DFT results

Ti2Hf3N5 (R-3m, #166), -2.25% biaxial strain in the (0001) plane
functional: PBE
mean density of states in a window of roughly ±0.2 eV centred on E_F: 0.325 states/eV per atom

Cu2NiCo (P4mm, #99)
functional: r2SCAN
mean density of states in a window of roughly ±0.2 eV centred on E_F: 0.626 states/eV per atom
Fermi velocity averaged over the Fermi surface: 3.935 10⁵ m/s
spin polarization near the Fermi level: -57.83 %
maximum local spin moment: 1.877 μ_B

Sb (Pm-3m), at 0.5 GPa
functional: PBE
mean density of states in a window of roughly ±0.2 eV centred on E_F: 0.497 states/eV per atom
Fermi velocity averaged over the Fermi surface: 15.65 10⁵ m/s

AgAl (Cmmm)
functional: LAK
mean density of states in a window of roughly ±0.2 eV centred on E_F: 0.232 states/eV per atom
Fermi velocity averaged over the Fermi surface: 11.21 10⁵ m/s

SbBP2 (P3m1, #156)
functional: PBEsol
mean density of states in a window of roughly ±0.2 eV centred on E_F: 0.388 states/eV per atom
Fermi velocity averaged over the Fermi surface: 7.380 10⁵ m/s

Al4AgNiMn2 (Pmmm, #47)
functional: LDA
mean density of states in a window of roughly ±0.2 eV centred on E_F: 0.482 states/eV per atom
spin polarization near the Fermi level: -7.98 %
maximum local spin moment: 2.540 μ_B

TaFeCa2O6 (P4/mmm, #123), on the lattice of Pb2FeTaO6
functional: PBEsol
mean density of states in a window of roughly ±0.2 eV centred on E_F: 0.287 states/eV per atom
spin polarization near the Fermi level: -44.46 %
maximum local spin moment: 3.230 μ_B

Si2CGe (P3m1, #156), +0.8% biaxial strain in the (11-20) plane
functional: GFN1-xTB (tight binding)
mean density of states in a window of roughly ±0.2 eV centred on E_F: 0.074 states/eV per atom
energy difference ΔE with respect to the unstrained lattice: 1.639 meV/atom
average in-plane normal stress (+ tensile, − compressive): 1.944 GPa

GeSiCSn (Pmm2, #25)
functional: PBE
mean density of states in a window of roughly ±0.2 eV centred on E_F: 0.265 states/eV per atom
Fermi velocity averaged over the Fermi surface: 8.322 10⁵ m/s

bcc lithium
functional: PBEsol
mean density of states in a window of roughly ±0.2 eV centred on E_F: 0.480 states/eV per atom
Fermi velocity averaged over the Fermi surface: 8.387 10⁵ m/s
polarization-averaged intraband plasma energy: 6.714 eV
ρ_0λ averaged over transport directions: 9.436 10⁻¹⁶ Ω m²
measured: plasma energy = 6.4 eV (by fitting optical data)

V2H (C2/m), +3% biaxial strain in the (001) plane, other dimensions held
functional: PBEsol
mean density of states in a window of roughly ±0.2 eV centred on E_F: 0.757 states/eV per atom
Fermi velocity averaged over the Fermi surface: 3.232 10⁵ m/s

Sr2TiIrO6 (P4/mmm)
functional: TPSS
mean density of states in a window of roughly ±0.2 eV centred on E_F: 0.386 states/eV per atom

PdPtGe (Amm2), +1.8% shear strain between [010] and [001]
functional: PBE
mean density of states in a window of roughly ±0.2 eV centred on E_F: 0.238 states/eV per atom

AgNi (Cmmm, #65)
functional: PBE
remark: doubtful
mean density of states in a window of roughly ±0.2 eV centred on E_F: 0.990 states/eV per atom
spin polarization near the Fermi level: -45.67 %

Y2AuAlSe5 (P3m1)
functional: PBEsol
mean density of states in a window of roughly ±0.2 eV centred on E_F: 0.135 states/eV per atom

MoTi (Cmmm, #65), +1.12% shear strain between [100] and [010]
functional: WC
mean density of states in a window of roughly ±0.2 eV centred on E_F: 1.144 states/eV per atom
Fermi velocity averaged over the Fermi surface: 4.634 10⁵ m/s